First-principles data

PBEsol run on Sr2FeTaO6 (space group P4/mmm), +1% uniaxial strain along [100] finished: near-Fermi-level density of states (DOS, window half-width ≈ 0.2 eV) = 0.276 states/eV per atom, spin polarization near the Fermi level = -43.85 %, largest atomic spin magnetic moment = 3.114 μB, E_strained − E_unstrained = 1.153 meV per atom, uniaxial stress (tension positive) = 3.014 GPa
PET-OMat-S (machine-learned potential) run on YNdO3 (space group P3m1), at 4 GPa finished: cell volume per atom = 14.3 Å^3/atom
PBEsol run on orthorhombic O2 Si1 (space group Pna21), +1.6% strain along [001], no Poisson relaxation finished: theoretical bandgap energy = 5.65 eV [lab value: unstrained O2 Si1 (phase not stated): band gap = 9.0 eV (indirect)]
PBEsol run on hexagonal Br3 Cs1 Hf1 (space group P63/mmc) finished: cell volume per atom = 31.2 Å^3/atom
PBE+D3(BJ) run on trigonal ordered MoS0.5Se1.5 (space group P3m1), [1-100]–[11-20] shear strain: +3% (remark: doubtful) finished: CBM effective mass = 0.56 m0
PBE run on rhombohedral ordered In0.25Al0.75Sb (space group R3m) (remark: without LO-TO splitting) finished: highest optical phonon frequency at Γ = 312 cm-1
GFN1-xTB (tight binding) run on ordered W0.5Mo0.5Se2, two-dimensional (2D) nanosheet finished: minimum optical phonon frequency ω_min at the Γ point (imaginary modes negative) = 88.27 cm-1
HSE06 run on InGaP2 (space group P-4m2), on the lattice of InGaAs2 finished: theoretical bandgap energy = 1.06 eV [lab value: unstrained Ga0.5In0.5P (alloy, F-43m): band gap = 1.9 eV (298 K, direct, disordered, lattice-matched to GaAs, spectroscopic ellipsometry)]
PBE run on Al2MoO6 (space group P42/mnm) finished: ρ_calc = 4.599 g/cm3, mean NN distance = 1.900 Å, lattice parameter a = 4.536 Å, lattice parameter c = 8.631 Å, mean distance between the aluminum site and the 6 closest atoms = 1.924 Å
HSE06 run on tetragonal As1 In3 Sb2 (space group I-4m2), (100) biaxial strain, ε = +1.5% (remark: doubtful: the step to a band edge, which was taken from another method's bands, may not hold here) finished: theoretical bandgap energy = 0.00 eV
PBEsol run on monoclinic Au1 Co1 In2 Sn6 (space group C2) (remark: doubtful) finished: near-Fermi-level density of states (DOS, window half-width ≈ 0.2 eV) = 0.456 states/eV per atom
optB88-vdW run on hexagonal C2 Si1 Zr1 (space group P63mc), (0001) biaxial strain, ε = -1% finished: hole effective mass (harmonic mean over directions) = 0.653 m0, E_strained − E_unstrained = 2.801 meV per atom, half-trace of the in-plane stress tensor (compression negative) = -3.255 GPa
PET-OMat-S (machine-learned potential) run on cubic Au1 Ge1 Mg2 (space group F-43m) finished: minimum optical phonon frequency ω_min at the Γ point (imaginary modes negative) = 56.11 cm-1
PBE run on LiTaO3 (space group C2/c), -3% biaxial strain in the (100) plane (remark: doubtful) finished: CBM effective mass = 2.23 m0
r2SCAN run on orthorhombic W2C, +1.6% uniaxial strain parallel to [001] finished: cell volume per atom = 12.5 Å^3/atom
rSCAN run on Bi2 Ge1 Se1 Te3, two-dimensional (2D) nanosheet (remark: doubtful) finished: E_vac − E_CBM = 5.11 eV
PET-OMAD-S (machine-learned potential) run on monoclinic Al5 Cu6 (space group C2/c), (001)-plane biaxial strain: +3%, cell clamped out of plane finished: E_strained − E_unstrained = 17.56 meV per atom, half-trace of the in-plane stress tensor (compression negative) = 6.080 GPa
r2SCAN run on cubic In1 Li1 (space group Pm-3m), constrained to the LiPb lattice finished: elastic stiffness c44 = 27.45 GPa, VRH Poisson's ratio = 0.264
PBEsol run on trigonal Al2 C4 Mo3 Ti3 (space group P3m1), P = 5 GPa finished: cell volume per atom = 11.9 Å^3/atom
PBEsol run on tetragonal ordered Hf0.25Ti0.75Se2 (space group I-42m) finished: enthalpy of formation = -0.87 eV per atom
LDA run on cubic Cu2 Se1 (space group Pn-3m) finished: theoretical Eg^dir = 1.693 eV [lab value: Cu2 Se1 (fluorite, Fm-3m): band gap = 1.2 eV (300 K, direct, uncertain)]
PBE run on orthorhombic N5 Nb2 Ti2 Zr1 (space group Imm2) finished: near-Fermi-level density of states (DOS, window half-width ≈ 0.2 eV) = 0.455 states/eV per atom
PBEsol run on orthorhombic ordered Ge0.25Si0.75O2 (space group Cmmm), (001) biaxial strain, ε = +1% finished: lattice parameter a = 6.049 Å, lattice constant b = 6.093 Å, lattice parameter c = 5.445 Å, ρ_calc = 4.715 g/cm3, mean NN distance = 1.781 Å, min. Ge–1NN distance = 1.858 Å
PBE run on rhombohedral ordered Hg0.5Zn0.5Se0.5Te0.5 (space group R3m), -1% uniaxial strain parallel to [0001] finished: E_strained − E_unstrained = 0.605 meV per atom, uniaxial stress (tension positive) = -0.640 GPa
MACE-MPA-0 (machine-learned potential) run on hexagonal In2 P2 Sr1 (space group P63/mmc), -1.5% uniaxial strain parallel to [0001] finished: E_strained − E_unstrained = 1.496 meV per atom, uniaxial stress (tension positive) = -1.177 GPa
PBE run on cubic In1 La1 Li2 (space group Fm-3m) finished: near-Fermi-level density of states (DOS, window half-width ≈ 0.2 eV) = 0.294 states/eV per atom, mean carrier speed at the Fermi energy = 3.723 10⁵ m/s
HSE06@PBE run on β-SbO2 (space group C2/c), -3% uniaxial strain parallel to [100] (remark: doubtful: the step to a band edge, which was taken from another method's bands, may not hold here) finished: theoretical Eg^dir = 3.658 eV [lab value: unstrained SbO2 (Pna21): band gap = 3.26 eV (powder, UV-vis absorption at room temperature)]
r2SCAN run on beta-Co finished: net spin moment = 1.83 μ_B/atom [lab value: saturation moment per atom = 1.7 μB (close-packed cubic)]
PBEsol run on tetragonal ordered Hf0.25Zr0.75S2 (space group P4/mmm) finished: enthalpy of formation = -1.33 eV per atom
PBE run on orthorhombic Mo1 O9 W2 (space group Cmmm), (100)-plane biaxial strain: +1.6%, cell clamped out of plane finished: half-trace of the in-plane stress tensor (compression negative) = 7.067 GPa
PBE run on orthorhombic Fe2 Ge3 Rh3 (space group Pbam) finished: enthalpy of formation = -0.23 eV per atom
SCAN run on trigonal Li2 O4 Rh1 Sc1 (space group P-3m1) (remark: doubtful: the cell isn't fully relaxed) finished: cell volume per atom = 12.1 Å^3/atom